Simulation summary

Compound & Symmetry & System & Theory & Remark & Result & measured \\
\hline
Hf5S8Se2 & C2/m & - & r2SCAN+D3(BJ) & - & average interlayer spacing 5.967 Å & - \\
Zr6RuIn & R-3 & neutral Ru vacancy, 32-atom cell & r²SCAN & - & D(E) averaged from about 0.4 eV below to about 0.4 eV above E$_F$ 0.952 states/eV per atom & - \\
Hf$_4$ZrS$_{10}$ & C2/m & As$_\text{S}$ center (site 1 of 5), 10% As doping & r2SCAN+D3(BJ) & - & a-axis length 13.01 Å; cell parameter along the b axis 3.608 Å; unit cell dimension c 14.19 Å; average nearest-neighbor distance at the 3-coordinate dopant site 2.705 Å; change in average atomic volume -0.505 % & - \\
ZrTiCSe & P$\bar{6}$m2 & Zr$_\text{i}$ (q = 0) center, supercell of 32 atoms & HSE12s & - & D(E) averaged from about 0.4 eV below to about 0.4 eV above E$_F$ 0.322 states/eV per atom & - \\
TiNi$_2$Al$_5$ & I4/mmm & C$_\text{i}$ (q = 0) center, 32-atom supercell, referenced to the pure elements & r²SCAN & - & defect formation energy 0.5 eV & - \\
Mg$_2$Pt$_3$Ga$_2$ & R$\bar{3}$m & Ga$_\text{i}$ (q = 0) center, 28-atom supercell, referenced to the pure elements & r2SCAN+rVV10+SOC & doubtful: it includes the strain energy of another functional's geometry & defect formation energy 0.9 eV & - \\
NaCaNi4In4 & P-1 & - & r²SCAN & - & mass density 6.322 g/cc; nearest-neighbor distance averaged over all atoms 2.570 Å; a-axis length 5.552 Å; cell parameter along the b axis 6.351 Å; unit cell dimension c 6.351 Å; avg. distance from Na to its 14 NNs 3.313 Å & - \\
strontium tellurate & P2/c & (010) slab, 12.1 Å thick film & HISS+SOC & doubtful: it includes the strain energy of another functional's geometry & E$_{surf}$ 0.4 J/m^2 & - \\
CuAg$_3$Si$_2$S$_2$Se$_4$ & P1 & - & MS0 & doubtful: it includes the strain energy of another functional's geometry & E$_{form}$ -0.3 eV per atom & - \\
HfSn$_3$O$_8$ & Immm & H$_\text{i}$ (q = 0) center, 24-atom supercell, referenced to the pure elements & r²SCAN & - & defect formation energy 1.6 eV & - \\
wolframite-type nickel tungstate & - & - & r²SCAN & - & maximum local spin moment 1.671 Bohr magnetons & ordered moment 2.25 μB (single crystal, for Ni, single-crystal neutron diffraction) \\
La$_6$IrSn$_2$ & P$\bar{6}$2m & (10$\bar{1}$0) slab, 7.3 Å thick film & vdW-DF-cx & - & D(E) averaged from about 0.2 eV below to about 0.2 eV above E$_F$ 1.082 states/eV per atom & - \\
Cd$_6$S$_5$Se & C222 & - & PET-OMAD-S (machine-learned potential) & - & Debye temperature derived from elastic moduli 204.4 K & - \\
NiBi$_2$O$_6$ & P4$_2$/mnm & S$_\text{O}$ center (next to 1 Ni), substituted fraction x = 1/24 & PBEsol & doubtful: the cell isn't fully relaxed & D(E) averaged from about 0.4 eV below to about 0.4 eV above E$_F$ 0.382 states/eV per atom; spin polarization P close to the Fermi level 12.14 %; total magnetic moment per cell 3.377 Bohr magnetons; maximum local spin moment 0.947 Bohr magnetons & - \\
PtAuGa$_2$ & Pmc2$_1$ & - & r²SCAN & - & Debye temperature derived from elastic moduli 237.2 K & - \\
NbVMo$_3$ & Cmcm & (001) slab, 4.4 Å thick film & PET-OMAD-S (machine-learned potential) & - & E$_{surf}$ 2.7 J/m^2 & - \\